Computed values

## thallium bismuth telluride (TlBiTe₂) (R-3m)
SCAN results
formation energy: -0.25 eV atom⁻¹

## rock-salt lithium chloride (Fm-3m)
optB88-vdW results
rigidity modulus μ of the isotropic aggregate: 23.6 GPa
polycrystalline elastic modulus E: 57.9 GPa
ν_iso: 0.226
elastic stiffness constant C11: 61.5 GPa
elastic stiffness constant C12: 22.1 GPa
elastic stiffness constant C13: 22.1 GPa
experiment: shear modulus = 19.3 GPa, Young's modulus = 47.97 GPa (NaCl structure, polycrystal, 298 K, Voigt-Reuss-Hill average of single-crystal constants, from single-crystal elastic constants), Poisson's ratio = 0.217 (rock salt, 300 K, Hill average of single-crystal constants, ultrasonic pulse), C11 = 49.27 GPa (single crystal, 300 K), C12 = 22.8 GPa (NaCl structure, single crystal, 298 K, adiabatic, ultrasonic)

## RbPb₂Cl₅ (P2₁/c), on the r2SCAN+rVV10 structure
B3LYP results
theoretical energy band gap: 4.99 eV
experiment: band gap = 4.83 eV (monoclinic)

## Li₂ZnSnSe₄ (Pc), on the r2SCAN structure
G0W0@PBE results
theoretical energy band gap: 2.86 eV
experiment: band gap = 2.0 eV (powder, diffuse reflectance)